Within PBEsol, an ultrathin sheet of MoSSe (remark: doubtful) is found to have a conduction band minimum below the vacuum level of 3.63 eV.

In3Se2S [Cm] (+3% (001) biaxial strain) was studied in PBE+D3(BJ) (remark: doubtful: the gap is so narrow that the bands may be crossed or inverted), where its computed E_g equals 0.07 eV.

Within TPSS, CrInO3 [Pna2_1] (alternating spin-up and spin-down (010) planes) is found to have a largest local spin magnetic moment μ_spin of 2.696 Bohr magnetons. Experimentally, CrInO3 (Pnma) has an ordered moment of 2.5 μB (for Cr, 1.5 K, neutron powder diffraction).

Al2Mo3Nb3 [Pmm2] was studied in rSCAN, where its density of states N(E) averaged over approximately E_F ± 0.2 eV equals 0.884 states/eV per atom.

Hf3ZrO8 [P-42m] was studied in PBEsol, where its a-axis length equals 5.035 Å, its c equals 5.156 Å, its density ρ equals 9.587 g cm⁻³, its average nearest-neighbor distance ⟨d_NN⟩ equals 2.050 Å, its minimum first-shell coordination distance d_min of Hf equals 2.039 Å and its longest Hf bond length in the first coordination shell equals 2.054 Å.

Within LDA, CdMgSSe [P3m1] (+1.5% uniaxial strain along [1-100]) is found to have a m_e* of 0.15 m_e.

Within LAK, ScLiN2Cl2 [P2_1/c] is found to have a density of states N(E) averaged over approximately E_F ± 0.4 eV of 0.339 states/eV per atom.

Within r2SCAN, SnSi3O8 [P3] (cell parameters taken from GeSi3O8) is found to have a hole conductivity effective mass (directional harmonic mean) of 2.285 m_e.

Within PBE, Cu2TlTe2 [I4/mmm] (at 2 GPa) is found to have a volumetric strain of -5.347 %.

W2Se3Te [P3m1] was studied in PBE+D3(BJ), where its computed min. direct gap equals 1.206 eV.

Within PBE, RbCdGeAs2 [P-1] (-2.4% uniaxial strain along [100]) is found to have a longest Cd bond length in the first coordination shell of 3.260 Å and an average transverse strain of 0.484 %.

Within r2SCAN, TiSi2O6 [C2] (-2% axial strain in the [010] direction) is found to have a hole conductivity effective mass (directional harmonic mean) of 2.754 m_e, a strain-induced change in total energy of 1.450 meV/atom and a uniaxial tensile stress (negative in compression) of -1.154 GPa.